First-principles data

Sn2PoS6 (P-31m); r²SCAN+rVV10; computed minimum vertical band gap in the presence of SOC 1.33 eV
Sn3AgK3Se8 (P4/nbm); r²SCAN+rVV10; computed minimum vertical band gap in the presence of SOC 1.42 eV; vs experimental value: band gap = 1.8 eV
Cs2SnICl3 (I4mm); r²SCAN+rVV10; computed minimum vertical band gap in the presence of SOC 1.47 eV
iodine monochloride (P2_1/c); r²SCAN+rVV10; computed minimum vertical band gap in the presence of SOC 1.91 eV
ZrRb2TeS2 (Cmcm); r²SCAN+rVV10; computed minimum vertical band gap in the presence of SOC 1.47 eV
Hf2SrBa2O7 (I4/mmm); DFT-r2SCAN; computed minimum vertical band gap in the presence of SOC 4.24 eV
Rb3Ge2TaO8 (P-3m1); DFT-r2SCAN; computed minimum vertical band gap in the presence of SOC 3.87 eV
MoWZn2N4 (P-6m2); DFT-r2SCAN; computed minimum vertical band gap in the presence of SOC 1.70 eV